Simulation summary

Formula	Symmetry	Case	Functional	Remark	Result	experiment
TaNb2N3	-	(10-10) film, about 7 Å thick ({11-20} on the underlying hexagonal axes), with P for the outermost N	HSEsol	-	computed bandgap 0.00 eV	-
dhcp Al	P6<sub>3</sub>/mmc	-	PBE+rVV10L	-	average DOS within approximately ±0.4 eV of the Fermi level 0.395 states/eV per atom	-
Rh(111)	-	10.9 Å thin film	DFT (PBEsol)	-	mean NN distance 2.647 Å; film thickness measured between the outermost atomic centers 8.648 Å; minimum interatomic distance 2.641 Å	-
Nb2WMoSe8	Pmm2	neutral He interstitial, 24-atom cell	r2SCAN+rVV10	-	average DOS within approximately ±0.4 eV of the Fermi level 0.409 states/eV per atom	-
rock-salt SnSe	-	-	DFT (PBEsol)	-	unit-cell parameter a 5.951 Å	a = 6.02 Å (cF8)
wurtzite InP(10-10)	P6<sub>3</sub>mc	10.7 Å thin film	DFT (PBE)	-	electron affinity (EA) 3.75 eV	InP (F-43m): electron affinity 4.4 eV (300 K)
strontianite (SrCO3)	Pnma	(010) surface, 10.3 Å film	r2SCAN meta-GGA	-	electron affinity (EA) 1.85 eV	-
orthorhombic HfGeSi<sub>2</sub>O<sub>8</sub>	Pmm2	neutral O vacancy (V<sub>O</sub>) (site 4 of 8), relative to the pure elements, supercell of 24 atoms	revPBE	doubtful: it includes the strain energy of another functional's geometry	E<sub>f</sub> 4.07 eV	-
cubic ordered K<sub>0.5</sub>Rb<sub>0.5</sub>Au	Fm-3m	neutral Rb vacancy (V<sub>Rb</sub>), relative to the pure elements, supercell of 32 atoms	PBE+D3	doubtful: it includes the strain energy of another functional's geometry	E<sub>f</sub> 3.25 eV	-
rhombohedral Nb<sub>2</sub>WMo<sub>2</sub>(0001)	R-3m	13.8 Å thin film	r2SCAN meta-GGA	-	average DOS within approximately ±0.2 eV of the Fermi level 0.704 states/eV per atom	-
rhombohedral Tl<sub>8</sub>C<sub>4</sub>Te<sub>2</sub>SeS	R3m	-	PET-MAD-S 1.6 (machine-learned potential)	-	highest phonon frequency at q = 0 for the cell used in the calculation 468.9 1/cm; excess enthalpy over a mechanical mixture of R3m Tl<sub>4</sub>C<sub>2</sub>TeSe and R3m Tl<sub>4</sub>C<sub>2</sub>TeS 0.305 meV atom⁻¹	-
cubic ordered Na<sub>0.25</sub>Li<sub>0.75</sub>Cl	Pm-3m	-	BLYP	-	mean high-frequency relative permittivity 2.794; zero-frequency electronic refractive index (directional average) 1.671; optical anisotropy Δn (n<sub>e</sub> − n<sub>o</sub>) 0.000	-
orthorhombic CoNi<sub>3</sub>Si<sub>8</sub>	Cmmm	Ru substitutional on Ni (Ru<sub>Ni</sub>) (site 1 of 2), sublattice concentration 1/6	DFT (PBE)	-	average DOS within approximately ±0.4 eV of the Fermi level 0.220 states/eV per atom	-
trigonal AuCuSn<sub>2</sub>	P-3m1	-	optB86b-vdW	-	average DOS within approximately ±0.2 eV of the Fermi level 0.327 states/eV per atom; mean Fermi velocity ⟨v<sub>F</sub>⟩ 11.48 10⁵ m/s	-
trigonal Pb<sub>3</sub>GeSi<sub>3</sub>C<sub>5</sub>	P3m1	Bi substitutional on Pb (Bi<sub>Pb</sub>) (site 1 of 3), sublattice concentration 1/9	r2SCAN0	doubtful	total magnetization of the cell 0.999 μ_B	-
orthorhombic ordered Sn<sub>0.5</sub>Ge<sub>0.5</sub>O<sub>2</sub>(010)	Cmmm	6.6 Å thin film	MACE-MPA-0+D3(BJ) (machine-learned potential)	-	specific surface energy 1.22 J/m²	-
rhombohedral AgInGe<sub>2</sub>O<sub>6</sub>(11-20)	R-3	7.8 Å thin film	AM05	-	E<sub>vac</sub> − E<sub>VBM</sub> 6.28 eV	-
GaSb(110)	-	4.4 Å thin film	HSE06 hybrid DFT	-	electron affinity (EA) 3.65 eV	electron affinity 4.06 eV (single crystal, (110) face, photoelectric threshold minus gap)
monoclinic InSc<sub>2</sub>BN<sub>4</sub>(010)	Cm	8.6 Å thin film	HSEsol	doubtful: the cells may differ in a second way, such as a distortion that only some of them made, so their differences needn't come from the stated change	computed bandgap 2.40 eV	-
Cu	Fm-3m	(111) surface, 16.5 Å film	DFT (PBEsol)	-	work function φ 4.94 eV	work function 4.9 eV (fcc, (111) face, STM local work function spectroscopy)
In2AlPSb2	P3m1	-	DFT (PBE)	-	computed bandgap 0.00 eV	-
orthorhombic Mn<sub>3</sub>Co<sub>2</sub>IrGe<sub>6</sub>	Cmmm	-	MACE-MPA-0 (machine-learned potential)	-	enthalpy of formation -0.18 eV atom⁻¹	-
monoclinic HfZrTi<sub>2</sub>O<sub>8</sub>	P2	-	DFT (PBEsol)	-	enthalpy of formation -3.35 eV atom⁻¹	-
MgLu2	R32	-	PET-MAD-S 1.6 (machine-learned potential)	-	enthalpy of formation 0.04 eV atom⁻¹	-
V2HfTa2C5	Immm	-	DFT (PBE)	doubtful: it includes the strain energy of another functional's geometry	enthalpy of formation -0.65 eV atom⁻¹	-
tetragonal Na<sub>2</sub>InAgH<sub>4</sub>O<sub>4</sub>	I-42m	-	MACE-MPA-0 (machine-learned potential)	doubtful: it relaxed to a cell whose proportions differ from the given one's by over 8%	enthalpy of formation -1.06 eV atom⁻¹	-
tetragonal CuRh<sub>2</sub>S<sub>4</sub>	I4<sub>1</sub>/amd	Sb substitutional on Cu (Sb<sub>Cu</sub>), sublattice concentration 1/4	DFT (PBEsol)	doubtful	average DOS within approximately ±0.4 eV of the Fermi level 0.334 states/eV per atom	-
monoclinic AuCu<sub>4</sub>Al<sub>5</sub>(010)	Cm	6.2 Å thin film	DFT (PBEsol)	doubtful	average DOS within approximately ±0.2 eV of the Fermi level 0.398 states/eV per atom	-
trigonal InGaAlP<sub>3</sub>	P3m1	-	RPBE+D3	-	computed bandgap 1.14 eV	-
epsilon-GaSe	-	freestanding sheet, 2-layer	PBE+D3	-	hole effective mass (harmonic mean over directions) 2.004 m₀	-
orthorhombic TiIrO<sub>4</sub>	Cmmm	H substitutional on O (H<sub>O</sub>) (next to 2 Ir and 1 Ti), sublattice concentration 1/16	DFT (PBE)	-	average DOS within approximately ±0.4 eV of the Fermi level 0.306 states/eV per atom	-
ZrSnS2Se2	P3m1	-	HSE06 hybrid DFT	-	computed largest gap near E<sub>F</sub> 1.272 eV; computed HOMO-LUMO energy gap ΔE<sub>HL</sub> 1.272 eV	-